C9H7BrN2O4 (P21): theory against experiment

Volume: lab: 11.39 Å³/atom (296 K, diffraction) | calculated: r2SCAN+rVV10 10.59 Å³/atom